Calculated properties

Q: What does SCAN give for manganese germanium diphosphide chalcopyrite?
A: The E_f is -0.23 eV atom⁻¹.

Task: estimate the r2SCAN+D4 result for Cs2AgVS4 (Fddd).
Answer: E_f -1.15 eV atom⁻¹

Q: What does r2SCAN+rVV10 give for alpha-manganese(III) oxide (Pbca)?
A: The E_f is -2.13 eV atom⁻¹.
In experiments on Mn2O3 (Pbca), the formation enthalpy is -958 kJ/mol (orthorhombic).

Task: estimate the SCAN result for o-silicon phosphide.
Answer: E_f -0.18 eV atom⁻¹
In the lab, it shows a formation enthalpy of -61.9 kJ/mol, or -0.321 eV/atom (298 K).

Q: What does PBE+D3 give for CrB-type niobium monoboride?
A: The E_f is -0.85 eV atom⁻¹.

Q: What does PBE+D3 give for Ba6SbB3S12 (P2_1/c)?
A: The E_f is -1.49 eV atom⁻¹.

Q: What does r2SCAN+D3 give for huntite-type YAB?
A: The E_f is -3.11 eV atom⁻¹.

Q: What does DFT (PBEsol) give for EuTiO3 (Pm-3m)?
A: The E_f is -3.26 eV atom⁻¹.

Task: estimate the HSE06 hybrid DFT result for CePt2 (Fd-3m).
Answer: E_f -1.23 eV atom⁻¹

Q: What does r2SCAN0 give for potassium tantalate (Pm-3m)?
A: The E_f is -2.94 eV atom⁻¹.
As measured, it has a formation enthalpy of -2.919 eV/atom (perovskite, powder, calorimetry).

Q: What does BEEF-vdW, with its ensemble's spread give for CrCl2 (Pnnm)?
A: The E_f is -1.18 eV atom⁻¹.
In the lab, it shows a formation enthalpy of -395 kJ/mol, or -1.36 eV/atom (298 K).

Q: What does LAK give for perovskite potassium copper fluoride (I4/mcm)?
A: The E_f is -2.58 eV atom⁻¹.

Task: estimate the r2SCAN+D4 result for Magnéli phase tetravanadium heptoxide.
Answer: E_f -2.72 eV atom⁻¹
Experimentally, it has a formation enthalpy of -2657 kJ/mol (298 K).

Task: estimate the rev-vdW-DF2 result for tetragonal lanthanum oxychloride.
Answer: E_f -3.39 eV atom⁻¹
Experimentally, it has a formation enthalpy of -1005 kJ/mol (powder, 298 K, LaCl3 hydrolysis equilibrium with La solution calorimetry).

Q: What does rev-vdW-DF2 give for Lu5Si3 (P63/mcm)?
A: The E_f is -0.70 eV atom⁻¹.

Task: estimate the r2SCAN meta-GGA result for NiWO4 (P2/c).
Answer: E_f -1.99 eV atom⁻¹
As measured, it has a formation enthalpy of -1128 kJ/mol (298 K).

Q: What does optB86b-vdW give for L12 PdCu3 (Pm-3m)?
A: The E_f is -0.10 eV atom⁻¹.

Q: What does DFT (PBE) give for cesium tin iodide (Pnma) (remark: it relaxed far from the starting structure)?
A: The E_f is -0.96 eV atom⁻¹.

Q: What does rVV10 give for Ti2InC (P6_3/mmc)?
A: The E_f is -0.62 eV atom⁻¹.

Task: estimate the r2SCAN meta-GGA result for orthorhombic zinc silicon nitride (Pna2_1).
Answer: E_f -0.97 eV atom⁻¹

Task: estimate the PBE+D3 result for CsCl-type thallium iodide.
Answer: E_f -0.62 eV atom⁻¹
When TlI (Cmcm) is measured, the formation enthalpy is -123.9 kJ/mol (298 K).

Task: estimate the DFT (PBEsol) result for CdIn2S4 (Fd-3m).
Answer: E_f -0.64 eV atom⁻¹

Q: What does BLYP give for Fe2P-type palladium silicide?
A: The E_f is -0.50 eV atom⁻¹.
Experiment gives it a formation enthalpy of -240 kJ/mol (298 K).

Q: What does DFT (PBE) give for AlB2-type MnB2 (P6/mmm)?
A: The E_f is -0.30 eV atom⁻¹.
When it is measured, the formation enthalpy is -94.14 kJ/mol (298 K).

Q: What does r2SCAN0 give for CeVO4 (I41/amd)?
A: The E_f is -3.36 eV atom⁻¹.

Q: What does vdW-DF-cx give for pyrope garnet Mg3Al2Si3O12?
A: The E_f is -2.98 eV atom⁻¹.
In the lab, it shows a formation enthalpy of -6286.5 kJ/mol (pyrope, 298.15 K).

Task: estimate the LAK result for Fe2CoGa (F-43m).
Answer: E_f -0.04 eV atom⁻¹

Task: estimate the OFR2 result for β-GeS2 (P21/c).
Answer: E_f -0.36 eV atom⁻¹
Measurements on GeS2 (P21/c) find a formation enthalpy of -125 kJ/mol (at 298 K, by fluorine bomb calorimetry).

Q: What does HSEsol give for zinc selenite (Pbca)?
A: The E_f is -1.18 eV atom⁻¹.
Experiment gives ZnSeO3 (phase not stated) a formation enthalpy of -155.9 kcal/mol (298 K).

Q: What does PET-OMATPES (a learned potential that was trained on r2SCAN), at its own relaxed structure and not DFT's give for tungsten oxytetrafluoride (P-1)?
A: The E_f is -2.70 eV atom⁻¹.
Experiment gives WOF4 (C2/m) a formation enthalpy of -1407 kJ/mol (298 K).

Q: What does revPBE+D3 give for Eu2ZnGe2OS6 (P-42_1m)?
A: The E_f is -1.29 eV atom⁻¹.

Task: estimate the r2SCAN0 result for CsCl-type ScRu.
Answer: E_f -0.74 eV atom⁻¹
In the lab, it shows a formation enthalpy of -89 kJ/mol (powder, direct synthesis calorimetry).